SrNiCuSi (strontium nickel copper silicide) (space group No. 160) was studied in SCAN, where its density of states within about 0.2 eV of the Fermi level equals 0.410 states/eV per atom and its mean Fermi velocity equals 6.082 10⁵ m/s.

Ga3AlN3P (space group P3m1) was studied in LDA, where its density of states within about 0.2 eV of the Fermi level equals 0.059 states/eV per atom.

the Ca-Sn compound CaSn₂ (space group No. 63) was studied in LDA (remark: doubtful), where its density of states within about 0.2 eV of the Fermi level equals 0.581 states/eV per atom.

Within r2SCAN, ordered K₁.₅Na₀.₅N₂F (space group No. 8) is found to have a density of states within about 0.2 eV of the Fermi level of 0.442 states/eV per atom.

Experimentally, PtFe (P4/mmm) has an ordered moment of 2.8 μB (for Fe, by neutron diffraction, on a bulk sample). Within LDA, L10 PtFe (space group No. 123) (at 3 GPa) is found to have a density of states within about 0.2 eV of the Fermi level of 0.792 states/eV per atom, a mean Fermi velocity of 4.366 10⁵ m/s, a spin polarisation near the Fermi level of -8.62 % and a largest spin moment on one atom of 2.678 μB.

MoTaNb2W4 (space group C2/m) was studied in r2SCAN+SOC, where its density of states within about 0.2 eV of the Fermi level equals 0.466 states/eV per atom.

Experiment gives FeNi (alloy, Fm-3m) an ordered moment of 2.6 μB (for Fe, neutron diffuse scattering). L10 FeNi was studied in LAK, where its density of states within about 0.2 eV of the Fermi level equals 0.682 states/eV per atom, its spin polarisation near the Fermi level equals -65.50 % and its largest spin moment on one atom equals 3.083 μB.

Within LAK, Zr₂Ge (zirconium germanide) (space group No. 140) is found to have a density of states within about 0.2 eV of the Fermi level of 0.414 states/eV per atom.

HfSnO (hafnium tin oxide) (space group No. 156) was studied in LDA, where its density of states within about 0.2 eV of the Fermi level equals 0.299 states/eV per atom and its mean Fermi velocity equals 6.834 10⁵ m/s.

Sc₄SiSe₃ (space group No. 139) was studied in PBEsol, where its density of states within about 0.2 eV of the Fermi level equals 0.406 states/eV per atom.

Within HSEsol, the Sr-La-Ir compound SrLaIr (space group No. 63) is found to have a density of states within about 0.2 eV of the Fermi level of 0.609 states/eV per atom.

NbGe (niobium germanide) (space group No. 198) was studied in r2SCAN, where its density of states within about 0.2 eV of the Fermi level equals 0.393 states/eV per atom.

Within OFR2, CdSb₂ (cadmium antimonide) (space group No. 164) is found to have a density of states within about 0.2 eV of the Fermi level of 0.415 states/eV per atom and a mean Fermi velocity of 8.495 10⁵ m/s.

NiCuAs (nickel copper arsenide) (space group No. 129) was studied in PBEsol, where its density of states within about 0.2 eV of the Fermi level equals 0.657 states/eV per atom, its Drude plasma energy (mean over directions) equals 5.415 eV, its Drude plasma energy (in the basal plane) equals 5.486 eV, its Drude plasma energy (along c) equals 5.270 eV, its resistivity times mean free path, ρλ (mean over directions) equals 8.308 10⁻¹⁶ Ω m² and its resistivity times mean free path, ρλ (in the basal plane) equals 7.942 10⁻¹⁶ Ω m².

the Cu-Al compound CuAl₃ (space group No. 11) (with the lattice vectors of AgAl₃) was studied in HISS (remark: doubtful: the k-mesh, or the interpolation on it, may be too coarse), where its density of states within about 0.2 eV of the Fermi level equals 0.308 states/eV per atom.

Y₂CoRu₃P₄ (yttrium cobalt ruthenium phosphide) (space group No. 21) (biaxially strained by +1% in the (001) plane) was studied in PBEsol, where its density of states within about 0.2 eV of the Fermi level equals 0.524 states/eV per atom, its energy relative to the unstrained cell equals 3.359 meV/atom and its mean in-plane stress, positive in tension equals 3.583 GPa.

SrCuGe₃ (strontium copper germanide) (space group No. 107) was studied in r2SCAN+rVV10, where its density of states within about 0.2 eV of the Fermi level equals 0.205 states/eV per atom.

the Ta-Au-Zn compound TaAu₃Zn₂ (space group No. 123) (with the lattice vectors of TaCu₃Zn₂) was studied in r2SCAN, where its density of states within about 0.2 eV of the Fermi level equals 0.311 states/eV per atom, its Drude plasma energy (mean over directions) equals 7.638 eV, its Drude plasma energy (in the basal plane) equals 8.541 eV, its Drude plasma energy (along c) equals 5.398 eV, its resistivity times mean free path, ρλ (mean over directions) equals 8.685 10⁻¹⁶ Ω m² and its resistivity times mean free path, ρλ (in the basal plane) equals 6.947 10⁻¹⁶ Ω m².

Within rev-vdW-DF2, TiNbSi₂ (titanium niobium silicide) (space group No. 71) is found to have a density of states within about 0.2 eV of the Fermi level of 0.463 states/eV per atom and a mean Fermi velocity of 5.468 10⁵ m/s.

the Mg-Zr-Rh compound MgZr₂Rh (space group No. 99) was studied in PBEsol, where its density of states within about 0.2 eV of the Fermi level equals 0.494 states/eV per atom and its mean Fermi velocity equals 4.026 10⁵ m/s.

Within LDA, the Ta-Cu compound TaCu₂ (space group No. 139) is found to have a density of states within about 0.2 eV of the Fermi level of 0.800 states/eV per atom and a mean Fermi velocity of 5.398 10⁵ m/s.

Within r2SCAN, SrMgTaPt2 (space group I-4m2) is found to have a density of states within about 0.2 eV of the Fermi level of 0.968 states/eV per atom, a Drude plasma energy (mean over directions) of 2.619 eV, a Drude plasma energy (in the basal plane) of 2.726 eV, a Drude plasma energy (along c) of 2.389 eV, a resistivity times mean free path, ρλ (mean over directions) of 15.40 10⁻¹⁶ Ω m² and a resistivity times mean free path, ρλ (in the basal plane) of 15.17 10⁻¹⁶ Ω m².

Within HSE06, NbMoGe4 (space group C2/m) is found to have a density of states within about 0.2 eV of the Fermi level of 0.249 states/eV per atom.

the Zn-Pd-In compound ZnPd₂In (space group No. 225) was studied in HISS, where its density of states within about 0.2 eV of the Fermi level equals 0.276 states/eV per atom and its mean Fermi velocity equals 12.92 10⁵ m/s.

Within r2SCAN, Cu₂GeTe₃ (space group No. 44) (biaxially strained by +1% in the (010) plane) is found to have a density of states within about 0.2 eV of the Fermi level of 0.171 states/eV per atom, an energy relative to the unstrained cell of 1.820 meV/atom and a mean in-plane stress, positive in tension of 1.048 GPa.

TaCo3 (space group I4/mmm) was studied in r2SCAN, where its density of states within about 0.2 eV of the Fermi level equals 0.865 states/eV per atom, its mean Fermi velocity equals 3.027 10⁵ m/s, its spin polarisation near the Fermi level equals -65.98 % and its largest spin moment on one atom equals 1.254 μB.

Ti₂N (titanium nitride) (space group No. 166) (at 8 GPa) was studied in PBEsol+SOC, where its density of states within about 0.2 eV of the Fermi level equals 0.797 states/eV per atom and its mean Fermi velocity equals 3.037 10⁵ m/s.

Within optB88-vdW, Ga₂InBSb₄ (space group No. 160) is found to have a density of states within about 0.2 eV of the Fermi level of 0.084 states/eV per atom.

the Y-Au-Li compound Y₄Au₃Li (space group No. 123) (biaxially strained by +1.2% in the (001) plane) was studied in vdW-DF-C09, where its density of states within about 0.2 eV of the Fermi level equals 0.703 states/eV per atom, its energy relative to the unstrained cell equals 2.580 meV/atom and its mean in-plane stress, positive in tension equals 1.484 GPa.

Within HSE06, the La-Pd-Au-Zn compound LaPdAuZn (space group No. 160) is found to have a density of states within about 0.2 eV of the Fermi level of 0.417 states/eV per atom, a mean Fermi velocity of 6.775 10⁵ m/s, a shear modulus (Hill average) of 29.97 GPa, a Young's modulus (Hill average) of 80.13 GPa, an elastic constant C11 of 133.4 GPa and an elastic constant C12 of 67.17 GPa.

InGaSb2 (space group P2/m) (on the lattice of InAuSb2) was studied in r2SCAN, where its density of states within about 0.2 eV of the Fermi level equals 0.526 states/eV per atom.

CaCr₂As₂ (calcium chromium arsenide) (space group No. 164) was studied in MS-B86bl (remark: not the ground state), where its density of states within about 0.2 eV of the Fermi level equals 0.277 states/eV per atom, its spin polarisation near the Fermi level equals 99.49 % and its largest spin moment on one atom equals 3.792 μB.